At the DFT (PBE) level, the (001) surface of RbLiIr4B4 in P4/mmm shows a work function Φ of 1.5 eV.
At the DFT (r2SCAN) level, trigonal Li2Ca4O5 in P-3m1, trigonal shows an E_f of -2.9 eV per atom.
According to r2SCAN+rVV10, the (111) surface of Fe2TiSi in Fm-3m (no spin) (remark: may be polar) has an E_surf of 3.8 J/m².
At the DFT (r2SCAN) level, orthorhombic Sc3IrGa3Ge2 in Ima2, orthorhombic shows a ρ of 7.03 g cm⁻³, an energy relative to competing phases of 154 meV atom⁻¹, an atomisation energy per atom of 4.64 eV per atom and a total DOS at the Fermi energy of 0.23 per eV per atom.
At the DFT (r2SCAN) level, wolframite-type gallium orthotantalate shows a theoretical bandgap energy of 4.1 eV. As measured, it has a band gap of 4.61 eV (powder, diffuse reflectance).
At the r2SCAN+rVV10 level, tetragonal ThHfSb in I4/mmm, tetragonal shows a net magnetic moment μ of 0.0 μB per atom.
According to DFT (r2SCAN), kyawthuite (bismuth antimonate) in C2/c, monoclinic has an E_f of -1.5 eV per atom.
At the DFT (r2SCAN) level, the (0001) surface plane of rhombohedral MgAl2O4 (magnesium aluminium oxide) in R-3m, rhombohedral shows an ionisation energy of 5.7 eV.
According to r2SCAN+rVV10, cubic KAcTe2 in Fm-3m, cubic has an E_f of -1.6 eV per atom.
At the DFT (r2SCAN) level, cubic CdZn3Se4 in P-43m, cubic shows a ρ of 5.36 g cm⁻³, an energy relative to competing phases of 14 meV atom⁻¹ and an atomisation energy per atom of 2.76 eV per atom.
According to DFT (r2SCAN), Si: silicon with 2 O and 2 P added, and 2 Si removed, in charge state +1, structure 7f4775 has a ΔE vs. initial structure of -2.66 eV.
At the PBEsol level, HfO2: monoclinic HfO2 with 1 C and 4 H added, in charge state +2, structure 37822d shows a ΔE vs. initial structure of -4.55 eV.
According to DFT (r2SCAN), GdCuOSe in P4/nmm has a net magnetic moment μ of 0.0 μB per atom.
At the r2SCAN+rVV10 level, tetragonal Li2CdSiS4 in I-42m, tetragonal shows a volume per atom of 20 Å³ per atom.
According to PBEsol, AlN: AlN with 1 C, 2 Sc and 1 H added, and 2 Al and 1 N removed, in charge state +1, structure ee4f73 has a ΔE vs. initial structure of -0.77 eV.
According to PBEsol, MoS2: monolayer MoS2 with 1 Mo, 1 N and 2 O added, and 2 S removed, structure b62da7 has a ΔE vs. initial structure of 0.65 eV.